[r2SCAN] RuBaF6 (space group R-3m) (remark: has imaginary modes): most negative phonon frequency = -57 cm^-1, phonon cutoff frequency = 649 cm^-1, highest LO phonon frequency at Γ = 645 cm^-1
[r2SCAN with spin–orbit coupling] BaYCuTe3 (space group Cmcm), holes (remark: The undoped crystal's own electrons and holes change the coefficient by 10 μV/K or more up to 10¹⁸ per cm³ at 600 K and up to 10¹⁹ at 900 K, and the second set's often at heavier doping and lower temperature too. Those values hang on the gap, and on giving electrons and holes the same relaxation time. r2SCAN usually makes a gap too narrow. HSE06 gives these bands a gap of 0.90 eV): Seebeck coefficient (1e+18 cm⁻³ doping, 900 K) = 140 μV K⁻¹, Seebeck coefficient (1e+19 cm⁻³ doping, 900 K) = 364 μV K⁻¹, Seebeck coefficient (1e+20 cm⁻³ doping, 900 K) = 206 μV K⁻¹, Seebeck coefficient (1e+21 cm⁻³ doping, 900 K) = 66 μV K⁻¹
[r2SCAN] BiInO3 (space group R3c), at 300 K: median heat-carrier MFP = 40 nm, median group velocity of heat-carrying phonons = 2.1 km s⁻¹, median τ of heat-carrying phonons = 18 ps
[r2SCAN] Al4Sr3O9 (space group P-1), at 300 K: κ_L = 3.3 W/mK, κ_L (isotopically pure) = 3.3 W/mK, phonon thermal conductivity for a grain size of 100 nm = 2.2 W/mK, lattice thermal diffusivity (D_lat) = 1.6 mm²/s, volumetric heat capacity at constant volume = 2.08 MJ/(m³ K), heat-capacity-weighted relative anharmonic linewidth (% of phonon frequency) = 1.9
[r2SCAN+U] Y2W2O7 (space group C2/m): rms vibrational amplitude of Y in the a direction at 298 K = 0.076 Å, u_rms(Y) along b at 298 K = 0.074 Å, r.m.s. amplitude of thermal vibration of Y along the c-axis at T = 298 K = 0.074 Å, rms vibrational amplitude of W in the a direction at 298 K = 0.056 Å, u_rms(W) along b at 298 K = 0.054 Å, r.m.s. amplitude of thermal vibration of W along the c-axis at T = 298 K = 0.054 Å
[r2SCAN] Ba7TiB6O18 (space group R-3): specific heat c_v at 298 K = 0.407 J g⁻¹ K⁻¹
[r2SCAN] ilmenite-type zinc metastannate (space group R-3): heat of formation = -1.7 eV/atom
[r2SCAN] calcium zirconate (space group Cmcm) (remark: without LO-TO splitting): maximum zone-center phonon frequency (no LO-TO splitting) = 719 cm^-1
[r2SCAN] Ir7Ta (space group Fm-3m), at 300 K (remark: metallic, and in good metals electrons carry most of the heat; the lattice part leaves out scattering by electrons, so may be too high): κ_el at room temperature from the Wiedemann–Franz relation = 66 W/mK, κ_L = 22 W/mK, κ_L (isotopically pure) = 23 W/mK, phonon thermal conductivity for a grain size of 100 nm = 15 W/mK, lattice thermal diffusivity (D_lat) = 8.1 mm²/s, volumetric heat capacity at constant volume = 2.74 MJ/(m³ K), heat-capacity-weighted relative anharmonic linewidth (% of phonon frequency) = 0.26
[r2SCAN and r2SCAN+rVV10] Cd4Se3S (space group Pmn21): high-frequency dielectric constant = 6.12, vibrational part of the static dielectric constant = 3.30, refraction index = 2.47, birefringence δ = 0.017, reflectance in the transparent region below the gap = 0.180, electronic contribution to the polarizability = 33.1 Å³ per formula unit [expt.: CdSe0.75S0.25 (alloy, P63mc): refractive index 2.38 (film, transmission)]
[r2SCAN] NiNa3H5 (space group Cmcm): low-frequency dielectric constant = 12
[r2SCAN] magnesium cyanamide (space group R-3m): Fröhlich α for holes = 3.3, Frohlich parameter (electron) = 2.7
[r2SCAN] Y2Sc4S9 (space group P-3c1): maximum polar LO phonon wavenumber = 392 cm^-1
[r2SCAN+U] MnSiO3 (space group P21/c): rms vibrational amplitude of Mn in the a direction at 298 K = 0.088 Å, u_rms(Mn) along b at 298 K = 0.091 Å, r.m.s. amplitude of thermal vibration of Mn along the c-axis at T = 298 K = 0.082 Å, rms vibrational amplitude of Si in the a direction at 298 K = 0.066 Å, u_rms(Si) along b at 298 K = 0.077 Å, r.m.s. amplitude of thermal vibration of Si along the c-axis at T = 298 K = 0.066 Å
[r2SCAN] Hg2NaO2I (space group P6222) (remark: without LO-TO splitting): maximum zone-center phonon frequency (no LO-TO splitting) = 593 cm^-1
[r2SCAN] rutile MgF2 (space group P42/mnm): mean linear CTE at room temperature = 9.8 ×10⁻⁶ K⁻¹, mean coefficient of linear thermal expansion from 300 to 1000 K = 12.1 ×10⁻⁶ K⁻¹, fully quasi-harmonic thermal expansion coefficient at room temperature = 10.2 ×10⁻⁶ K⁻¹, Gruneisen constant at room temperature = 0.97, thermal pressure coefficient at room temperature = 3.0 MPa/K, ZPE-induced relative change in equilibrium volume = 1.12 % of volume [expt.: linear thermal expansion coefficient 10.7 10⁻⁶/K (polycrystal, Irtran 1), Grüneisen parameter 1.22]